ordered MoAs1.5P0.5 (P1, No. 1) by DFT (PBEsol) -> atomic volume 16.1 Å³/atom
anti-ThCr2Si2-type Gd2BiO2 by PET-OMat-S (machine-learned potential) -> atomic volume 21.3 Å³/atom
Sc5CuZn4 (P4/mmm, No. 123) by PET-MAD-S 1.6 (machine-learned potential) -> atomic volume 18.3 Å³/atom
Fe8Co (I4/mmm) by DFT (PBEsol) -> atomic volume 10.9 Å³/atom
WAlO4 (Cmmm) by CHGNet 0.3.0 (machine-learned potential) (remark: doubtful: it relaxed to a cell whose proportions differ from the given one's by over 8%) -> atomic volume 10.6 Å³/atom; vs experiment: WAlO4 (C2/m): volume = 9.78 Å³/atom (diffraction)
In4AlGaP4Sb2 (Cm, No. 8) by DFT (PBEsol) (remark: doubtful: it relaxed to a cell whose proportions differ from the given one's by over 8%) -> atomic volume 26.3 Å³/atom
Sc2SiS (R-3m, No. 166) by r2SCAN+rVV10 -> atomic volume 19.0 Å³/atom
ordered LiMg1.5Cd0.5ScTe4 (C2, No. 5) by PET-OMat-S (machine-learned potential) -> atomic volume 34.5 Å³/atom
ScIrGa2 (Cmcm, No. 63) by r2SCAN+rVV10 -> atomic volume 16.5 Å³/atom
Hf2TiSe6 (C2/m) by HSE06+D3 -> atomic volume 24.5 Å³/atom
Hf2RuZn (P4/mmm) by r2SCAN+SOC -> atomic volume 17.3 Å³/atom
Zr2Ir (I4/mcm) by r2SCAN meta-GGA -> atomic volume 20.4 Å³/atom
Sc2HfNiCu2Al3 (Amm2, No. 38) by DFT (PBEsol) -> atomic volume 15.8 Å³/atom
NaCl-type NaH by PET-OMAD-S (machine-learned potential) -> atomic volume 13.8 Å³/atom; vs experiment: volume = 14.53 Å³/atom (diffraction)
InBi2Te4 (R-3m, No. 166) by rVV10 -> atomic volume 34.8 Å³/atom
CoPd2Cu3Sn2 (Pmmm, No. 47) by DFT (PBEsol) -> atomic volume 14.1 Å³/atom
Lu3CuO6 (P-1) by MACE-MPA-0+D3(BJ) (machine-learned potential) -> atomic volume 12.1 Å³/atom
Sr4Te3Se5 (P1) by DFT (PBEsol) -> atomic volume 30.7 Å³/atom
InPd4Sb3 (Imm2) by PET-MAD-S 1.6 (machine-learned potential) -> atomic volume 20.5 Å³/atom
langasite-type La3Ga5SnO14 by HSE06 hybrid DFT -> atomic volume 13.3 Å³/atom; vs experiment: volume = 13.19 Å³/atom (diffraction)
BaTaRhO6 (P312, No. 149) by DFT (PBEsol) -> atomic volume 15.1 Å³/atom
K2CuO2 (I4/mmm) by SevenNet-0 (machine-learned potential) -> atomic volume 20.3 Å³/atom
Rh3CuZn2 (Cmmm, No. 65) by r2SCAN meta-GGA -> atomic volume 13.1 Å³/atom
HfZr5GaSb2 (Amm2) by HSE06 hybrid DFT -> atomic volume 21.7 Å³/atom
Bi2Te2S (C2/m, No. 12) by r2SCAN+D3(BJ) -> atomic volume 31.8 Å³/atom; vs experiment: Bi2Te2S (R-3m): volume = 32.48 Å³/atom (diffraction)
sigma-Ni2P2O7 (P21/c) by r2SCAN meta-GGA (remark: not the ground state) -> atomic volume 10.3 Å³/atom; vs experiment: volume = 10.71 Å³/atom (diffraction)
In4La2PtLi (Pm, No. 6) by MACE-MPA-0 (machine-learned potential) -> atomic volume 24.5 Å³/atom
Ta4InSnC2 (Amm2) by r2SCAN meta-GGA -> atomic volume 15.6 Å³/atom
Ti2TaNi (P4/mmm, No. 123) by MACE-MPA-0 (machine-learned potential) (remark: doubtful: it relaxed to a cell whose proportions differ from the given one's by over 8%) -> atomic volume 15.5 Å³/atom
Tl16AlGa (C2/m) by HSE06 hybrid DFT -> atomic volume 29.1 Å³/atom
Ta4Mo (I4/mmm, No. 139) by EAM (force field) -> atomic volume 17.5 Å³/atom
Sc6Zn2Cd3Si (Amm2, No. 38) by MACE-MPA-0 (machine-learned potential) -> atomic volume 20.3 Å³/atom